SmTiO3Cl (C2/m): calculated and measured properties

Volume. Calculations give 15.53 Å³/atom with r²SCAN, 15.53 Å³/atom with HSE06, 15.34 Å³/atom with r²SCAN+rVV10 and 15.91 Å³/atom with GGA-PBE. In the lab it is 15.44 Å³/atom (diffraction).